HfGeZr₂O₈ (space group P1) by DFT (PBE) -> unit-cell parameter a 5.073 Å, lattice parameter b 5.112 Å, c-axis lattice parameter 5.398 Å, calculated density 6.731 g/cm^3, mean distance to the closest neighbouring atom 1.963 Å, shortest Ge–neighbor distance in the first coordination shell 1.829 Å
BaSrTi₂O₆ (space group Fm-3m), -4.5% axial strain in the [111] direction by DFT (PBEsol) -> unit-cell parameter a 7.828 Å, calculated density 5.782 g/cm^3, mean distance to the closest neighbouring atom 2.109 Å, shortest Sr–neighbor distance in the first coordination shell 2.715 Å, maximum distance from Sr to its first-shell neighbors 2.819 Å, average transverse strain 1.117 %
GaAlPSb (space group R3m), -3% biaxial strain parallel to (10-10) by DFT (PBEsol) -> unit-cell parameter a 4.121 Å, c-axis lattice parameter 19.53 Å, calculated density 4.443 g/cm^3, mean distance to the closest neighbouring atom 2.401 Å, shortest P–neighbor distance in the first coordination shell 2.325 Å, maximum distance from P to its first-shell neighbors 2.453 Å
HfZr₂N₃ (space group I4/mmm), -1.6% axial strain in the [001] direction by DFT (PBEsol) -> unit-cell parameter a 3.215 Å, c-axis lattice parameter 13.38 Å, calculated density 9.675 g/cm^3, mean distance to the closest neighbouring atom 2.218 Å, shortest Hf–neighbor distance in the first coordination shell 2.183 Å, maximum distance from Hf to its first-shell neighbors 2.273 Å
GeTiO4 (space group P-3m1), +0.75% uniaxial strain along [11-20] by DFT (PBEsol) -> unit-cell parameter a 5.737 Å, c-axis lattice parameter 18.94 Å, calculated density 2.258 g/cm^3, mean distance to the closest neighbouring atom 1.754 Å, shortest Ge–neighbor distance in the first coordination shell 1.737 Å, maximum distance from Ge to its first-shell neighbors 1.744 Å
AlB₃N₄ (space group Imm2), under an applied pressure of 4.5 GPa by r2SCAN+D3(BJ) -> unit-cell parameter a 2.620 Å, lattice parameter b 11.74 Å, c-axis lattice parameter 4.680 Å, calculated density 2.663 g/cm^3, mean distance to the closest neighbouring atom 1.490 Å, shortest Al–neighbor distance in the first coordination shell 1.650 Å
AgO₄I (space group I-42m), +1% biaxial strain parallel to (001) by PBE+D3(BJ) -> unit-cell parameter a 5.262 Å, c-axis lattice parameter 7.027 Å, calculated density 5.100 g/cm^3, mean distance to the closest neighbouring atom 1.917 Å, shortest I–neighbor distance in the first coordination shell 1.808 Å, maximum distance from I to its first-shell neighbors 1.808 Å; vs lab value: unstrained AgO4I (I41/a): density = 5.57 g/cm³
Na₄Cd₂CS₂ (space group P4/mmm) by DFT (PBE) -> unit-cell parameter a 4.746 Å, c-axis lattice parameter 8.514 Å, calculated density 3.402 g/cm^3, mean distance to the closest neighbouring atom 2.634 Å
InFeNP (space group Pmm2), -3% biaxial strain parallel to (001) by DFT (PBEsol) -> unit-cell parameter a 3.293 Å, lattice parameter b 3.463 Å, c-axis lattice parameter 5.183 Å, calculated density 6.057 g/cm^3, mean distance to the closest neighbouring atom 1.981 Å, out-of-plane strain ε⊥ for the (001) orientation 3.879 %
ZnGeN₂ (space group R3m), under an applied pressure of 15 GPa by DFT (PBEsol) -> unit-cell parameter a 3.102 Å, c-axis lattice parameter 15.37 Å, calculated density 6.458 g/cm^3, mean distance to the closest neighbouring atom 1.835 Å, maximum distance from N to its first-shell neighbors 2.001 Å, volume change -7.388 %
Cs₄BaBr₆ (space group R-3c), +3.6% axial strain in the [11-20] direction by DFT (PBE) -> unit-cell parameter a 14.29 Å, c-axis lattice parameter 17.63 Å, calculated density 3.585 g/cm^3, mean distance to the closest neighbouring atom 3.395 Å, shortest Cs–neighbor distance in the first coordination shell 3.632 Å, maximum distance from Cs to its first-shell neighbors 4.229 Å
W₂MoS₉ (space group Cmmm) by r2SCAN meta-GGA -> unit-cell parameter a 9.066 Å, lattice parameter b 15.70 Å, c-axis lattice parameter 4.658 Å, calculated density 3.768 g/cm^3, mean distance to the closest neighbouring atom 2.331 Å, shortest Mo–neighbor distance in the first coordination shell 2.329 Å
Cd₃BiNAs₂ (space group P-6m2), under an applied pressure of 3 GPa by r2SCAN meta-GGA -> unit-cell parameter a 4.322 Å, c-axis lattice parameter 10.94 Å, calculated density 6.659 g/cm^3, mean distance to the closest neighbouring atom 2.437 Å, shortest N–neighbor distance in the first coordination shell 2.387 Å, maximum distance from N to its first-shell neighbors 2.496 Å
Ta₂TiVC₄ (space group P2/m), +1% biaxial strain parallel to (010) by DFT (PBEsol) -> unit-cell parameter a 5.343 Å, lattice parameter b 3.059 Å, c-axis lattice parameter 5.386 Å, calculated density 10.19 g/cm^3, mean distance to the closest neighbouring atom 2.163 Å, shortest Ta–neighbor distance in the first coordination shell 2.192 Å
ZrSnTe (space group P4/nmm) by DFT (PBE) -> unit-cell parameter a 4.108 Å, c-axis lattice parameter 8.786 Å, calculated density 7.561 g/cm^3, mean distance to the closest neighbouring atom 3.022 Å; vs lab value: a = 4.061, c = 8.705 Å (single crystal, 300 K, single-crystal X-ray diffraction), density = 7.826 g/cm³ (tetragonal, calculated from X-ray cell)
W₃MoS₆Te₂ (space group Pm), -0.75% biaxial strain parallel to (001) by r2SCAN+D3(BJ) -> unit-cell parameter a 5.565 Å, lattice parameter b 3.235 Å, c-axis lattice parameter 13.19 Å, calculated density 7.666 g/cm^3, mean distance to the closest neighbouring atom 2.446 Å, shortest Mo–neighbor distance in the first coordination shell 2.400 Å